DFT results

Crystal & Space group & Case & measured & Functional & Theoretical smallest direct gap [eV] \\
\hline
ordered In$_{0.25}$Al$_{0.75}$As & P$\bar{4}$3m & - & - & GW (G0W0@PBE) & 2.077 \\
ZnSe (zinc monoselenide) & - & -2.4% [001] uniaxial strain, lateral dimensions fixed & unstrained ZnSe (zincblende, F-43m): band gap = 2.7 eV (298 K) & HSE06 & 2.572 \\
antifluorite dipotassium telluride & - & (001) plane strained biaxially by -2% & - & r²SCAN & 2.686 \\
LaScO3 & P-6m2 & - & LaScO3 (Pnma): band gap = 6.0 eV (onset of optical conductivity) & LDA & 1.855 \\
TiPdGe & F$\bar{4}$3m & - & - & GW (G0W0@PBE) & 1.866 \\
cubic cadmium difluoride & - & under biaxial strain of +1.6% in the (001) plane, other dimensions fixed & unstrained CdF2 (Fm-3m): smallest direct gap = 8.7 eV & LDA & 3.268 \\
alpha-germanium(II) telluride & R3m & under biaxial strain of +2% in the (0001) plane, other dimensions fixed & - & PBE & 0.790 \\
3C-carborundum & F$\bar{4}$3m & uniaxial strain ε = +3% along [111] & unstrained SiC (cubic, F-43m): smallest direct gap = 6.0 eV (300 K) & PBEsol & 4.224 \\
SrSe (strontium monoselenide) & Fm$\bar{3}$m & at the lattice parameters of CaSe & unstrained SrSe (NaCl type, Fm-3m): smallest direct gap = 4.47 eV (single crystal, 2 K, direct gap at X point) & r²SCAN & 2.899 \\
LiF (lithium fluoride) & - & external pressure of 6 GPa & LiF (Fm-3m) at ambient pressure: band gap = 13.7 eV (single crystal, direct) & GW (G0W0@PBE) & 14.58 \\
InP (indium monophosphide) & - & external pressure of 2 GPa & InP (F-43m) at ambient pressure: band gap = 1.34 eV (298 K) & GW (G0W0@PBE) & 1.379 \\
zinc-blende AlAs & F-43m & +1.6% uniaxial strain along [001] & unstrained AlAs (zincblende, F-43m): smallest direct gap = 2.95 eV (300 K) & PW91 & 1.860 \\